Na2Ti3O7 (sodium trititanate) in P2_1/m
functional: PBE0
formation energy: -2.91 eV/atom
experiment: formation enthalpy = -3482 kJ/mol (298 K, Kubaschewski's thermochemical tables)

tetragonal pentamolybdenum trisilicide in I4/mcm
functional: revPBE
formation energy: -0.39 eV/atom
experiment: formation enthalpy = -310.2 kJ/mol (tetragonal)

full-Heusler Pd2HfIn
functional: PBE+D3
formation energy: -0.70 eV/atom

L12 FePd3
functional: PET-OMat (a learned potential that was trained on PBE), at its own relaxed structure and not DFT's
formation energy: -0.11 eV/atom
experiment: formation enthalpy = -63.99 kJ/mol (high-temperature direct synthesis calorimetry)

Y5Si3 in P6_3/mcm
functional: revPBE+D3
formation energy: -0.80 eV/atom

Gd5Si3 in P63/mcm
functional: RPBE
formation energy: -0.66 eV/atom

Na2MnGe2Se6 in I4/mcm
functional: optB88-vdW
formation energy: -0.58 eV/atom

rock-salt MgS in Fm-3m
functional: HSE06 hybrid DFT
formation energy: -1.58 eV/atom
experiment: formation enthalpy = -348 kJ/mol (niningerite, 298.15 K)